{"compound": "tetragonal In2SiS", "space_group": "I-42d", "method": "PET-MAD-S 1.6 (machine-learned potential)", "ΔHf [eV per atom]": -0.24}
{"compound": "post-perovskite MgGeO3", "space_group": "Cmcm", "system": "+2% biaxial strain in the (010) plane, other dimensions held", "method": "HSE06", "calculated minimum vertical band gap [eV]": 4.295, "experiment": "unstrained MgGeO3 (Pbca): optical gap 5.68 eV (polycrystal, 295 K, diffuse reflectance)"}